Calculated properties

Crystal  Space group  Case  Theory  Remark  Result  experiment
Sc2ZrAs3  I4/mmm  on the lattice of Sc2TiAs3  PBEsol  -  N(E) within ~0.2 eV of E_F 0.279 states/eV per atom  -
InMn2  Cmcm  -  r²SCAN  not the ground state; doubtful: it relaxed to a cell whose proportions differ from the given one's by over 8%; without LO-TO splitting  highest phonon wavenumber at q = 0 (without LO–TO splitting) 223 1/cm  -
Tl3Co2Mn  P4/mmm  -  PBEsol  -  density ρ 13.17 g/cc; mean nearest-neighbour distance 2.759 Å; lattice parameter a 3.161 Å; lattice parameter c 9.921 Å; mean distance between the Tl site and its first-shell neighbors 2.932 Å  -
Ti2LaKO6  Fm-3m  -  LDA+U  -  lowest zone-center optical phonon frequency (negative if imaginary) -167.8 1/cm  -
Zn2Cd3Se5  Imm2  -  PBEsol  -  G_Hill 19.49 GPa; Hill-averaged Young's modulus 52.41 GPa; Poisson's ratio (Voigt–Reuss–Hill average) 0.345; longitudinal acoustic velocity (polycrystalline average) 3.844 km/s; shear sound speed (polycrystalline) 1.871 km/s  -
MoW4Ta5  P4/mmm  -  r2SCAN-L  -  N(E) within ~0.2 eV of E_F 0.749 states/eV per atom  -
Rb3K3H4Cl2  C2  -  HISS  -  lowest zone-center optical phonon frequency (negative if imaginary) 44.71 1/cm  -
PtCo6Ge4  P3m1  -  PBEsol  -  average volume per atom 13 Å³/atom  -
hexagonal diamond silicon  -  (11-20) plane strained biaxially by -3.6%  HSEsol  -  calculated electronic band gap 0.0 eV  unstrained Si (4-layer polytype, P63/mmc): band gap = 1.2 eV (optical transmission)
RhMnHf2  P4/mmm  -  PBEsol  -  stiffness matrix element C33 340.7 GPa; stiffness matrix element C44 65.08 GPa; Poisson's ratio (Voigt–Reuss–Hill average) 0.319; longitudinal acoustic velocity (polycrystalline average) 4.712 km/s; shear sound speed (polycrystalline) 2.428 km/s; θ_D from elastic constants 322.3 K  -
InAlPSb  P3m1  -  SCAN+rVV10  -  average volume per atom 27 Å³/atom  -
ZnMg3SeS2Te  Pmm2  Pmm2 chemical order, 29% hetero-pairs  r²SCAN  -  energy relative to the Pmm2 ordering with 57% unlike pairs -3.541 meV atom⁻¹  -
Bi2NiV6  P-62m  -  PBEsol  -  bulk modulus B_0 138 GPa  -
Ag4Mg2Eu  I4/mmm  -  BEEF-vdW  -  magnetization M 1.0 μ_B/atom  -
PtSeS  Pm  Pm chemical order, 46% hetero-pairs  HSE06+D3  -  average volume per atom 20 Å³/atom  -
Sn3S5Te  P3m1  in the Zr3S5Te lattice  r2SCAN+D3(BJ)  -  N(E) within ~0.2 eV of E_F 0.164 states/eV per atom  -
TiZn7  Fm-3m  -  PET-OMAD-S (machine-learned potential)  -  average volume per atom 14 Å³/atom  -
MoV5C4  P4/m  -  SevenNet-l3i5 (machine-learned potential)  -  bulk modulus B_0 226 GPa  -
Al3Ag3Ti2  Pmmm  -  r²SCAN  -  E_form -0.2 eV per atom  -
AuScHg  P-62m  -  PET-OMat-S (machine-learned potential)  -  lowest zone-center optical phonon frequency (negative if imaginary) 47.64 1/cm  -
Ir5FeV4  P4/mmm  -  TPSS  -  average volume per atom 14 Å³/atom  -
GdVO4  I41/amd  +0.75% biaxial strain in the (100) plane  PBEsol  doubtful  harmonic mean of the directional hole effective masses 5.159 m_0  -
K2TeO2F4  I4/m  in the Rb2TeO2F4 lattice  HLE16  -  calculated electronic band gap 3.5 eV  -
AgCoW2  Pmm2  under 4 GPa pressure  mTASK  -  N(E) within ~0.2 eV of E_F 0.710 states/eV per atom; ⟨v_F⟩ 3.622 10⁵ m/s  -
Fe2O  P-3m1  -  WC  -  N(E) within ~0.2 eV of E_F 0.852 states/eV per atom; ⟨v_F⟩ 2.297 10⁵ m/s; spin polarization near E_F -82.39 %; largest atomic spin magnetic moment 3.097 μ_B  -
RhNb8  I4/mmm  -  PBEsol+DMFT  -  highest long-lived on-site d-electron moment in the paramagnetic (PM) phase 0.079 μ_B; largest instantaneous d-shell magnetic moment 1.742 μ_B; m*/m_band 1.107  -
titanium orthosilicate  I41/a  +1.5% [110] uniaxial strain  GW (G0W0@r2SCAN)  -  calculated electronic band gap 4.1 eV  -
Ge3SeTe2  Pmmn  +1% biaxial strain in the (100) plane  HSE06  -  calculated minimum direct energy gap 0.813 eV; strain energy per atom 0.743 meV atom⁻¹; average in-plane stress (tensile positive) 0.603 GPa  -
Sc3LaSe6  Imm2  -  r²SCAN  -  density ρ 4.805 g/cc; mean nearest-neighbour distance 2.681 Å; lattice parameter a 7.364 Å; unit-cell parameter b 10.16 Å; lattice parameter c 6.903 Å; mean distance d_avg of the 3 nearest atoms from the Se site 2.701 Å  -
Sc2O2Se  P-3m1  -  HSEsol  -  electron effective mass m* 0.68 m_0  -
cubic perovskite calcium titanium oxide  -  -  r²SCAN  -  average volume per atom 11 Å³/atom  CaTiO3 (Pnma): volume = 11.17 Å³/atom (diffraction)
LuAl2GaN4  Cmmm  -  mTASK  -  electron effective mass m* 0.38 m_0  -